DFT results

HSE06 predicts that Y₂FeC₂(0 0 1) surface (C2/m) (5.6 Å film) (remark: doubtful) has a work function of 2.38 eV. r2SCAN gives La₄Si₃ (I4̄3d) a lattice constant a of 9.347 Å. PBEsol predicts that yttrium-site lutetium (Lu_Y) in Y₂CoS₂Te₂O₁₄ (P1̄) (1 in 4) has a calculated gap between filled and empty levels of 0.360 eV. HISS gives HfTa₄Nb₅ (P4/mmm) a density of states within about 0.2 eV of the Fermi level of 1.156 states/eV per atom. LDA predicts that Ga₅Ge(0 1 0) surface (Cmmm) (11.9 Å film) has a work function of 4.49 eV. HSE06 gives RhAu₈(0 0 1) surface (I4/mmm) (8.1 Å film) a calculated band gap of 0.00 eV. r2SCAN+D3(BJ) predicts that indium-site lead (Pb_In) (site 1 of 4) in In₄Se₃S (R3m) (1 in 16) (remark: doubtful: the moment doesn't fit the electron count, so bands are partly filled on this k-mesh) has a net spin moment of the cell of 0.766 μB and a largest spin moment on one atom of 0.115 μB. PET-OMat-S (machine-learned potential) predicts that arsenic-site tin (Sn_As) in Pt₅NiAs (Pmmm) (1 in 4) has a substitution energy of -0.08 eV. r2SCAN predicts that Ra₂ScSbO₆ (Fm3̄m) has a formation energy of -2.86 eV/atom. HISS+SOC gives the (10-10) surface of YSeF (P63/mmc) (7.0 Å film) an ionization potential of 7.53 eV. HSE06+D3(BJ) gives selenium-site tellurium (Te_Se) (site 3 of 4) in Mo₃ReS₄Se₄ (P3m1) (1 in 12) a density of states within about 0.4 eV of the Fermi level of 0.219 states/eV per atom. PET-MAD-S 1.6 (machine-learned potential) gives silicon-site arsenic (As_Si) (site 2 of 5) in Ge₆Si₅C (Pm) (1 in 10) a substitution energy of 0.14 eV. B3LYP predicts that lithium-site zinc (Zn_Li) in LiMnO₂ (Fddd) (1 in 8) has a calculated widest gap near the Fermi level of 2.409 eV, a calculated gap between filled and empty levels of 2.409 eV, a net spin moment of the cell of 1 μB and a largest spin moment on one atom of 4.272 μB. MACE-MPA-0 (machine-learned potential) gives Sc substituting for Sn in chalcopyrite ZnSnAs2 (I-42d) (1 in 10) a substitution energy of -0.90 eV. PBEsol gives a neutral nickel vacancy (V_Ni) (site 3 of 3) in Co₃Ni₅ (P2/m) (32-atom cell, Ni-rich) a formation energy of 1.87 eV. PBEsol gives silver-site zinc (Zn_Ag) in SrAg₂Al₃ (P6/mmm) (1 in 12) (remark: doubtful) a density of states within about 0.4 eV of the Fermi level of 0.267 states/eV per atom. PBEsol gives Rb₂Tl₃AgO₂S (Pmm2) a formation energy of -0.51 eV/atom. HSE06 gives V₂Ru(101̄0) surface (P3̄m1) (10.9 Å film) a work function of 4.15 eV. vdW-DF3-opt1 predicts that CaLaPd₂As₂ (P3̄m1) (remark: doubtful: it includes the strain energy of another functional's geometry) has a formation energy of -1.13 eV/atom. AM05 gives Cd substituting for Al in BaBi2Al2O7 (R32) (25% Cd) a net spin moment of the cell of 1 μB and a largest spin moment on one atom of 0.275 μB. r2SCAN gives RhPS (P2₁3) a volume of 15.1 Å³/atom. HSE12s+SOC gives In₃SnBi(1 0 0) surface (C2/m) (11.4 Å film) a density of states within about 0.2 eV of the Fermi level of 0.383 states/eV per atom. r2SCAN predicts that IrPtCuAl (F-43m) (remark: doubtful) has a density of states within about 0.4 eV of the Fermi level of 0.374 states/eV per atom. HSE06 gives a neutral antimony-on-sulfur antisite defect (Sb_S) (2-fold site) in AuSbS₂ (P1̄) (32-atom cell, from the pure elements) (remark: doubtful: it includes the strain energy of another functional's geometry) a formation energy of 1.88 eV. sX-LDA gives MgCd₂Te₃(1 1 0) surface (Cmc2₁) (13.5 Å film) an electron affinity of 3.92 eV. In the lab, GeTe (R3m) shows a = 4.156, c = 10.663 Å (rhombohedral). r2SCAN gives alpha-GeTe (R3m) (remark: doubtful: the k-mesh, or the interpolation on it, may be too coarse) a lattice constant c of 11.20 Å. PET-OMat-S (machine-learned potential) gives K₄AgAu₃Zr₂S₈ (C2) (remark: doubtful: the cell and its end members may not have kept one structure) an energy of mixing from K2Ag2ZrS4 and K2Au2ZrS4 in the C222 structure of 0.286 meV/atom. r2SCAN predicts that MgBeGe₂P₄ (I4̄) has a shear modulus (Hill average) of 48.10 GPa, a Young's modulus (Hill average) of 120.4 GPa, an elastic constant C11 of 124.4 GPa, an elastic constant C12 of 56.32 GPa, an elastic constant C13 of 58.87 GPa and an elastic constant C33 of 129.6 GPa. HSE06+D3(BJ) gives zinc-site aluminum (Al_Zn) in Mg₂SnZnO₄ (Pmm2) (1 in 4) a calculated widest gap near the Fermi level of 1.228 eV and a calculated gap between filled and empty levels of 0.000 eV. PBEsol gives Ni substituting for Si in beta-ZrSi (Cmcm) (1 in 12) a substitution energy of 0.87 eV. optB88-vdW predicts that CrRh₅(101̄0) surface (P6̄2m) (16.0 Å film) has a work function of 4.48 eV. PBEsol+U gives the (100) surface of Rb2NiSb2 (Cmcm) (11.0 Å film) (remark: doubtful: it includes the strain energy of another functional's geometry) a surface energy of 0.28 J/m2.